When Rb3KNb4N8 [P212121] is calculated with r²SCAN, the formation enthalpy is -1.00 eV per atom.
When BaNiAs [P21/c] is calculated with r²SCAN, the calculated density is 6.16 g/cm³, the energy above the lowest-energy combination of other phases is -20 meV/atom and the cohesive energy is 4.10 eV per atom.
When a neutral Ag vacancy in Ag2Au3S5 [C2/m] (Ag-rich) is calculated with r²SCAN, the formation enthalpy is 1.41 eV.
When Tl$_2$Cd$_2$O$_3$ [P2$_1$/c] is calculated with r²SCAN+rVV10, the V/N is 17.5 Å³ per atom.
When a helium interstitial defect in La$_3$W$_2$N$_6$ [I4/mmm] is calculated with r²SCAN, the He binding energy (one added atom) is -1.23 eV, the V(host + one He atom) − V(host) is 2.8 Å3 and the change in total magnetic moment of the cell on adding one He atom is 0.00 μ_B.
When Nd3BiO4Cl4 [Pmm2] is calculated with HSE (remark: 4f levels left out), the calculated smallest valence-to-conduction band separation at the same k-point is 5.03 eV.
We ran r²SCAN on LaS [P6$_3$/mmc] and found that its V/N is 26.3 Å³ per atom. When LaS (Fm-3m) is measured, the volume is 25.08 Å³/atom (diffraction).
We ran PBEsol on GaAs: GaAs with 3 As removed, in charge state −1, structure c16559 and found that its relative energy (starting structure = 0) is -0.35 eV.
We ran PBE on Ti on nitride planes Al·Al·Ga·Al·Ga·Al·Al·Al on GaN at −2.4% strain, In in channel plane 2 (remark: planes in order from the GaN) and found that its sheet electron density is 12.0 10¹²/cm², its avg. barrier height is 1.37 eV and its 2DEG depth z$_{2DEG}$ is 3.76 Å.
We ran r²SCAN on KRhAsF [P4/mmm] and found that its formation enthalpy is -1.09 eV per atom.
When ZnIn$_2$TeS$_3$ [P2/m] is calculated with HSE06+D3, the V/N is 24.5 Å³ per atom.
When TlLaF$_4$ [P4/mmm] is calculated with r²SCAN, the calculated smallest valence-to-conduction band separation at the same k-point is 4.65 eV.